Calculations on K3Na2Br5 (I4/mmm) with PBE0 yield a computed band gap of 5.88 eV.

Calculations on GaAl2As3 (I-4m2) with HSE06@PBE yield a computed band gap of 1.81 eV.

With HSE06@PBE, we obtain for Ca2LaRuO6 (R-3) (at the lattice parameters of Sr2LaRuO6) a computed band gap of 2.41 eV.

Calculations on TiZn2 Laves phase (ε_biax = +3% in the (0001) plane) with optB86b-vdW yield a computed band gap of 0.00 eV.

With HSE06@PBE, we obtain for BaSr2MgGe2O8 (P-3m1) a computed band gap of 5.47 eV.

In the lab, LaNbO4 (C2/c) shows an optical gap of 4.35 eV (from a fit that allows for excitons, at an unstated temperature, by diffuse reflectance, on a powder). Calculations on fergusonite lanthanum niobate (+3% biaxial strain in (001), no Poisson relaxation) with HSE06@PBE yield a computed band gap of 5.78 eV.

With HSE06@PBE, we obtain for HfSSe (C2/m) ([010]–[100] shear strain: +2.4%) a computed band gap of 1.11 eV.

Calculations on NbW2MoSe8 (P-6m2) (ε_biax = -3% in the (0001) plane) with PW91 yield a computed band gap of 0.00 eV.

Calculations on GaAlN2 (P3m1) (P3m1 ordering, 50% unlike pairs) with GGA-PBE yield a computed band gap of 2.70 eV.

Calculations on W3MoS4Se4 (Cm) with r²SCAN+rVV10 yield a computed band gap of 0.86 eV.

When unstrained AlN (adamantine, P63mc) is measured, the band gap is 6.2 eV (300 K). Calculations on wurtzite AlN (P63mc) (+0.5% biaxial strain in the (10-10) plane) with B3LYP yield a computed band gap of 5.96 eV.

With optB88-vdW, we obtain for laitakarite (Bi4Se3) (R-3m) (ε_biax = +1.6% in the (0001) plane) a computed band gap of 0.00 eV.